Calculated properties

Task: estimate the hybrid DFT (HSE06) result for AgLa₂Rh₂ (P2/m) (-1.2% biaxial strain in the (001) plane).
Answer: calculated energy gap 0.0 eV

In experiments on Cu2O2Pb (C2/c), the band gap is 1.7 eV (powder, optical measurement).
Task: estimate the hybrid DFT (HSE06) result for Cu₂O₂Pb (I4₁/amd).
Answer: calculated energy gap 1.7 eV